Computed values

Q: What does r2SCANh give for MnF3 [C2/m]?
A: The calculated direct band gap is 3.31 eV and the ρ is 3.92 g/cm³.
As measured, MnF3 (triclinic, distorted rhombohedral, P-1) has a density of 3.66 g/cm³ (powder, X-ray diffraction).

Q: What does r2SCAN+rVV10 give for Mg7Zr3As4Se6 [P3m1] (non-spin-polarized)?
A: The V/N is 20.4 A^3/atom.

Task: estimate the r2SCAN+D3 result for Rb4CuAuCl8 [Cmmm].
Answer: enthalpy of formation -1.59 eV per atom

Task: estimate the DFT (PBE) result for RbAg [Pm-3m].
Answer: ρ 3.96 g/cm³, energy relative to the most stable decomposition products 103 meV atom⁻¹, cohesion energy 1.55 eV per atom and DOS at EF 0.134 per eV per atom

Q: What does DFT (r2SCAN) give for Ce3Ni2Sn7 [Cmmm]?
A: The V/N is 24.2 A^3/atom.
When it is measured, the volume is 23.71 Å³/atom (diffraction).

Task: estimate the DFT (r2SCAN) result for UBe2C2 [P-3m1].
Answer: largest site-resolved magnetic moment 1.47 μB, magnetic polarization J 0.00 T, absolute spin polarisation at the Fermi level 0.0 % and magnetic energy difference ΔE = E_other − EFM (lowest-energy other order) -6 meV per magnetic atom

Task: estimate the DFT (r2SCAN) result for Y3Pd2 [C2/m].
Answer: magnetic moment per atom 0.10 μB/atom

Task: estimate the DFT (r2SCAN) result for tetragonal chromium monoboride (non-spin-polarized).
Answer: enthalpy of formation -0.42 eV per atom
Experiment gives CrB (orthorhombic, Cmcm) a formation enthalpy of -75.4 kJ/mol.

Q: What does r2SCAN linear response give for CsFeTiO4 [P321] (transition: Néel)?
A: The linear-response Curie–Weiss temperature ΘCW is -1378 K, the width of the magnon spectrum calculated by linear response is 165 meV and the linear-response magnon speed is 58.8 km/s.

Task: estimate the r2SCAN+U result for FeMoO4 [P-421m].
Answer: V/N 10.9 A^3/atom

Q: What does DFT (r2SCAN) give for KFeSe2 [C2/c]?
A: The V/N is 28.1 A^3/atom.

Q: What does PBEsol+U+V (U and V by linear response) give for Ni2O3 (nickel sesquioxide) [R-3] (element: Ni)?
A: The highest PBEsol+U+V on-site magnetic moment is 1.60 μB.

Q: What does DFT (r2SCAN) give for Rb2AgIrF6 [Fm-3m]?
A: The V/N is 16.7 A^3/atom.

Task: estimate the r2SCAN+U result for Li3MnCl5 [P2/m] (remark: the magnetic order is undecided).
Answer: largest site-resolved magnetic moment 4.51 μB, magnetic polarization J 0.32 T and magnetic energy difference ΔE = E_other − EFM (lowest-energy other order) 0.0 meV per magnetic atom

Q: What does DFT (r2SCAN) give for Fe2UO6 [P21/c]?
A: The largest site-resolved magnetic moment is 3.62 μB, the magnetic polarization J is 0.00 T and the magnetic energy difference ΔE = E_other − EFM (lowest-energy other order) is -335 meV per magnetic atom.

Q: What does r2SCAN+rVV10 give for beta-BaCu4S3?
A: The magnetic moment per atom is 0.00 μB/atom.

Task: estimate the r2SCAN+U result for Fe3O5(OH) [Cmc21].
Answer: magnetic moment per atom 0.00 μB/atom

Task: estimate the DFT (r2SCAN) result for Ni2B (dinickel boride) [I4/mcm] (non-spin-polarized).
Answer: ρ 8.32 g/cm³, cohesion energy 5.45 eV per atom and DOS at EF 0.57 per eV per atom
Experiment gives Ni2B (I4/mcm) a density of 8.03 g/cm³ (X-ray).

Q: What does DFT (PBE) give for HoB2 (holmium diboride) [P6/mmm]?
A: The ρ is 8.67 g/cm³, the energy relative to the most stable decomposition products is -29 meV atom⁻¹ and the DOS at EF is 0.32 per eV per atom.
Experimentally, it has a density of 8.8 g/cm³ (AlB2 type, calculated from lattice constants).

Q: What does DFT (PBE) give for Ruddlesden-Popper Rb2MgF4?
A: The V/N is 17.1 A^3/atom.

Q: What does r2SCAN+rVV10 give for Sn4GeTe4Se [R3m]?
A: The ρ is 6.29 g/cm³, the energy relative to the most stable decomposition products is 28 meV atom⁻¹ and the cohesion energy is 3.32 eV per atom.

Q: What does DFT (PBE) give for YRu4B4 [P42/n]?
A: The calculated E_gap is 0.00 eV.
Experiment gives YRu4B4 (B4LuRu4 type (tI72)) a band gap of 0 eV (a metal, no gap).

Q: What does DFT (PBE) give for BaMg2Ag2 [I4/mmm]?
A: The magnetic moment per atom is 0.00 μB/atom.

Task: estimate the r2SCAN+U result for TiTcO4 [P2/c].
Answer: ρ 5.47 g/cm³ and energy relative to the most stable decomposition products 31 meV atom⁻¹

Task: estimate the B3LYP result for calcite-type nickel carbonate.
Answer: V/N 9.3 A^3/atom
When it is measured, the volume is 9.05 Å³/atom (diffraction).

Task: estimate the PBE0 result for TaBO4 (tantalum borate) [I41/a].
Answer: magnetic moment per atom 0.00 μB/atom

Task: estimate the DFT (r2SCAN) result for LiMg2OsH5 [Cmc21].
Answer: enthalpy of formation -0.31 eV per atom

Q: What does r2SCAN+rVV10 give for Cs2CeAt6 [I4/m]?
A: The magnetic moment per atom is 0.00 μB/atom.

Task: estimate the DFT (PBE) result for Ag2Sr9As2S7 [R-3m].
Answer: energy relative to the most stable decomposition products 22 meV atom⁻¹

Task: estimate the DFT (r2SCAN) result for AsO2F [C2/m].
Answer: ρ 4.08 g/cm³ and cohesion energy 3.75 eV per atom

Task: estimate the hybrid DFT (HSE06) result for chalcopyrite silver indium telluride.
Answer: enthalpy of formation -0.42 eV per atom
As measured, it has a formation enthalpy of -115 kJ/mol (at 298 K, by electromotive force measurements).

Task: estimate the GW (G₀W₀@r2SCAN) result for CsBaF3 [Pnma].
Answer: calculated E_gap 9.48 eV